Simulation summary

SrPtIn2 (Cmcm) / r2SCAN / volume per atom 24.6 Å³/atom
Nb3Ge2 (P4/mbm) / r2SCAN+rVV10 / volume per atom 16.6 Å³/atom
Cu4Mo5O17 (P-1) / r2SCAN / volume per atom 12.0 Å³/atom [expt.: volume 12.15 Å³/atom (diffraction)]
SrPd3In2 (P6/mmm) / r2SCAN+rVV10 / volume per atom 20.8 Å³/atom
NaAuGe (Imm2) / r2SCAN / volume per atom 20.1 Å³/atom [expt.: volume 20.09 Å³/atom (diffraction)]
Ag5Hg4P8Cl5 (C2/m) / r2SCAN+rVV10 / volume per atom 21.8 Å³/atom
GaAl3N4 (Pm) / r2SCANh / volume per atom 10.6 Å³/atom
SrAcIn2 (Fm-3m) / r2SCAN / volume per atom 34.1 Å³/atom
thortveitite-type scandium pyrogermanate (C2/m) / r2SCAN / volume per atom 12.5 Å³/atom
SrPd5Sn3 (Cmcm) / r2SCAN / volume per atom 21.2 Å³/atom
CrB-type HfAl / r2SCAN+rVV10 / volume per atom 18.6 Å³/atom
La36Mo5O66(SO6) (P-1) / r2SCAN / volume per atom 15.9 Å³/atom
Li2Te2O5 (P21/c) / r2SCAN+D4 / volume per atom 13.7 Å³/atom [expt.: volume 13.79 Å³/atom (diffraction)]
CsOs2O6 (Fd-3m) / r2SCAN+rVV10 / volume per atom 14.4 Å³/atom
SmInS3 (R3c) / r2SCAN+rVV10 / volume per atom 24.3 Å³/atom
Tl2HgCl8 (C2/m) / r2SCAN+rVV10 / volume per atom 27.2 Å³/atom